At the PBEsol level, ZnMg2S2Se [C2, No. 5] shows a static dielectric constant of 16.2. According to HSE03, C4N5Se3 [P-1, No. 2] ((001) in-plane biaxial strain of +2%) has a calculated band gap of 0.00 eV. At the EAM (force field) level, AgCo4Ni3 [P3m1, No. 156] ((0001) in-plane biaxial strain of -0.75%) shows an energy relative to the unstrained cell of 1.259 meV/atom and a mean in-plane stress, positive in tension of -2.296 GPa. According to PET-OMat-S (machine-learned potential), Cd8Mg2SeSTe8 [P1, No. 1] has a volume of 34.0 Å³/atom. According to WC, SiC2N4 [Pn-3m, No. 224] ((001) in-plane biaxial strain of +1%) (remark: doubtful) has a mean electron effective mass of 0.83 m_e. According to r²SCAN+rVV10, ScGe2SbTe5 [P3m1, No. 156] (external pressure of 1 GPa) has a volume of 28.4 Å³/atom. According to HSE06, Li2MnGeSe4 [I-42m] has a calculated band gap of 2.28 eV. According to MACE-MPA-0 (machine-learned potential), InAl3As4 [P2/c, No. 13] has a volume of 19.7 Å³/atom. At the r²SCAN level, Rb2AuBi [Cmcm, No. 63] shows a lowest optical phonon at the zone centre (negative if imaginary) of 24.81 cm⁻¹. At the r²SCAN level, HfTiRuNi [P4mm, No. 99] shows a calculated band gap of 0.00 eV. At the PBEsol level, RbKTiCl6 [I-4] (on the lattice of RbKZrCl6) (remark: doubtful) shows a hole mass (harmonic mean over directions) of 3.434 m_e. According to HSE06+D3, 1T-HfSe2 [P-3m1, No. 164] ([1-100] axis strained uniaxially by +4.5%) has a calculated band gap of 1.17 eV. Experiment gives unstrained HfSe2 (CdI2 type, P-3m1) a band gap of 1.13 eV (indirect, optical absorption). According to PBEsol, Ni5Al7 [Amm2, No. 38] has a volume of 12.8 Å³/atom. According to HSE06, Pb4SnS3Se2 [I4/mmm, No. 139] (uniaxially strained by +2% along [110], zero transverse strain) has a mean distance to the nearest neighbour of 2.948 Å, a shortest distance from Sn to its first shell of neighbours of 2.971 Å and a longest distance from Sn to its first shell of neighbours of 3.072 Å. At the r²SCAN level, PbHfS3 [Pm-3m, No. 221] shows a volume of 24.1 Å³/atom. Measurements on PbHfS3 (Pnma) find a volume of 23.40 Å³/atom (diffraction). According to rVV10, C2N4O4Se3 [C2/c, No. 15] has a hole mass (harmonic mean over directions) of 2.281 m_e. According to HSE06, MgCdHg2Se4 [P4mm, No. 99] (remark: doubtful: it includes the strain energy of another functional's geometry) has a formation energy of -0.52 eV/atom. According to TPSS, rhombohedral ScCuO2 ((0001) in-plane biaxial strain of +4.5%) has a mean electron effective mass of 0.74 m_e. At the r²SCAN level, NiPd5Si3 [I-4m2, No. 119] shows a density of states within about 0.2 eV of the Fermi level of 0.475 states/eV per atom, an elastic constant C11 of 245.0 GPa, an elastic constant C12 of 139.9 GPa, an elastic constant C13 of 136.2 GPa, an elastic constant C33 of 263.0 GPa and an elastic constant C44 of 43.48 GPa. According to PBEsol, K2In2O2TeS [Pmm2] has a density of states within about 0.2 eV of the Fermi level of 0.192 states/eV per atom. According to TPSS, RbLiMoO4 [P63, No. 173] has a formation energy of -2.14 eV/atom. According to HSE06, ZnCoAl4O8 [F-43m, No. 216] has a calculated band gap of 4.90 eV. At the PBEsol level, Ba3CaGe2O8 [P-3m1, No. 164] shows a lowest optical phonon at the zone centre (negative if imaginary) of -66.36 cm⁻¹. At the PBEsol level, Mn3FePt4 [P4/mmm] (on the lattice of Mn3FeCo4) shows a net magnetic moment of 1.39 μB/atom. According to LDA, Zr2IrNiGe4 [Pm, No. 6] (uniaxially strained by +3% along [001], zero transverse strain) has a density of states within about 0.2 eV of the Fermi level of 0.378 states/eV per atom. According to PBEsol+DMFT, TiVInC [P63mc, No. 186] has a calculated band gap of 0.00 eV. At the GFN1-xTB (tight binding) level, ZrSe3 [Cmcm] (at 4.5 GPa) shows a density of states within about 0.2 eV of the Fermi level of 0.308 states/eV per atom. At the MS0 level, SnCd3STe3 [P3m1, No. 156] ((11-20) in-plane biaxial strain of +0.8%) shows a volume of 33.9 Å³/atom. At the HSE06 level, PbSe [I-43m] shows a calculated smallest direct gap of 2.767 eV and a median energy of the optical transitions of 5.262 eV. Experiment gives PbSe (rocksalt, Fm-3m) a smallest direct gap of 0.29 eV (300 K). At the N12 level, SrAu2Zn2 [P4/nmm, No. 129] shows a volume of 21.1 Å³/atom. According to PBEsol, MgIr2Sn2 [Pmmn, No. 59] has a transverse speed of sound in a polycrystal of 2.225 km/s and an elastic Debye temperature of 279.8 K. According to PBEsol, La3TiSb5 [P63/mcm, No. 193] has a volume of 26.6 Å³/atom.